Comparing methods with experiment: lattice constant a

C14 Laves phase TaCo2: calculated: r2SCAN 4.711 Å; PBE 4.765 Å; PBEsol 4.694 Å | lab: 4.797 Å (α, MgZn2 type, X-ray diffraction); 4.838 Å (C14)
Cs4PbCl6 (R-3c): calculated: PBE 13.48 Å | lab: 13.154 Å (trigonal phase I, single crystal, 300 K, hexagonal setting, single-crystal X-ray diffraction); 13.182 Å
Cr5B3 (I4/mcm): calculated: HSE06 5.601 Å; HSE06+D3 5.393 Å; LDA 5.344 Å; PBEsol 5.385 Å; r2SCAN 5.41 Å; revPBE 5.457 Å; PBE 5.434 Å; BEEF-vdW 5.441 Å | lab: 5.473 Å (tetragonal); 5.46 Å (Cr5B3 type)
BaPtSi (P213): calculated: r2SCAN 6.677 Å; PBEsol 6.618 Å; PBE 6.723 Å | lab: 6.639 Å (powder X-ray diffraction); 6.624 Å (single crystal, 293 K, single-crystal X-ray diffraction); 6.633 Å
AgSbTe2 (R-3m): calculated: PBE 4.358 Å; r2SCAN 4.335 Å; PBEsol 4.279 Å | lab: 4.295 Å (neutron powder diffraction)
epsilon-HfH2: calculated: PBE 3.493 Å; PBEsol 3.466 Å; r2SCAN 3.457 Å | lab: 3.478 Å (diffraction); 3.461 Å (diffraction); 4.882 Å (tetragonal, 298 K, face-centred tetragonal cell)
Sr2Cu2ZnO2S2 (I4/mmm): calculated: r2SCAN 3.99 Å; HSE06 4.004 Å | lab: 4.008 Å (powder X-ray diffraction)
Mg3P2 (Ia-3): calculated: PBE 12.06 Å; LDA 11.89 Å; r2SCAN 12.01 Å | lab: 12.04 Å (D5_3 (bixbyite type), diffraction); 12.01 Å (Mn2O3 type); 12.034 Å (cubic)